Compound & Symmetry & Case & measured & Method & Remark & Result \\
\hline
B2 ScAg & Pm-3m & at 5 GPa & - & PW91 & - & density of states within about 0.2 eV of the Fermi energy 0.810 states/eV per atom; Fermi-surface average of v$_F$ 4.515 10⁵ m/s \\
GaNi$_2$Zr & No. 225 & using the TiNi$_2$Ga cell parameters & - & PBEsol & - & magnetic moment per atom 0.00 Bohr magnetons per atom \\
Al$_2$W$_3$Nb$_3$ & No. 155 & - & - & r2SCAN & - & atomic volume 16.3 Å³/atom \\
sphalerite (zinc(II) sulfide) & - & under 6 GPa pressure & ZnS (F-43m) at ambient pressure: volume = 19.09 Å³/atom (diffraction) & CHGNet 0.3.0 (machine-learned potential) & - & atomic volume 19.0 Å³/atom \\
B1 lead sulphide & - & initial structure: rock salt & formation enthalpy = -100 kJ/mol (298 K) & PET-OMAD-S (machine-learned potential) & - & E$_{form}$ -0.55 eV atom⁻¹ \\
brucite (MgH$_2$O$_2$) & - & +1% axial strain in the [11$\bar{2}$0] direction & unstrained MgH2O2 (P-3m1): volume = 8.15 Å³/atom (diffraction) & PBE+D3(BJ) & - & atomic volume 7.9 Å³/atom \\
rhombohedral perovskite potassium niobium oxide & - & -2.25% biaxial (0001) strain at constant perpendicular cell length & - & RPBE & doubtful & orientationally averaged effective hole mass (harmonic average) 1.810 m_e \\
B20 AlPt & No. 198 & under 1.5 GPa pressure & - & PBE & - & atomic volume 14.7 Å³/atom \\
matlockite-type BaFBr & - & - & C11 = 71.3 GPa (sound velocities), C12 = 25 GPa (sound velocities), C13 = 34.3 GPa (sound velocities) & PBEsol & - & arithmetic mean of the Voigt and Reuss shear moduli 19.24 GPa; modulus of elasticity (Hill average) 50.29 GPa; elastic constant C$_{11}$ 70.88 GPa; elastic constant C$_{12}$ 27.14 GPa; elastic constant C$_{13}$ 34.82 GPa \\
RhAg$_3$ & No. 221 & - & - & PBEsol & - & atomic volume 15.8 Å³/atom \\
molybdenum diboride & No. 191 & using the VB$_2$ cell parameters & - & r2SCAN & - & elastic constant C$_{44}$ 277.1 GPa; ħω_p (directional average) 9.322 eV; Drude plasma frequency for light polarized in the basal plane 8.845 eV; bare c-axis plasma frequency ω$_p$,c 10.21 eV; (ρλ)_avg over directions 4.805 10⁻¹⁶ Ω m²; basal-plane resistivity scaling figure of merit (ρ$_{0λ}$) 5.262 10⁻¹⁶ Ω m² \\
indium(III) phosphide & - & - & band gap = 1.35 eV (sphalerite, at Γ) & HSE06 & - & theoretical energy band gap 1.48 eV \\
BN & Fmm2 & - & BN (zinc blende (c-BN), F-43m): density = 3.47 g/cm³ & rev-vdW-DF2 & - & unit-cell parameter a 2.514 Å; b lattice parameter 6.575 Å; c-axis lattice parameter 4.347 Å; density 2.295 g/cc; ⟨d$_{NN}$⟩ 1.450 Å; d$_{min}$(B–first shell) 1.450 Å \\
TiSiC$_2$ & No. 160 & - & - & r2SCAN & - & orientationally averaged effective hole mass (harmonic average) 1.377 m_e \\
AlCu & No. 59 & - & AlCu (C2/m): volume = 14.03 Å³/atom (diffraction) & PBE & - & atomic volume 13.7 Å³/atom \\
AlGa$_2$P$_2$N & No. 8 & - & - & rSCAN & - & electron effective mass 0.16 m_e \\